Li4Nd3Ge4 (Immm): calculated and measured properties

Volume: calculated: r2SCAN meta-GGA 20.27 Å³/atom | expt.: 19.98 Å³/atom (200 K, diffraction)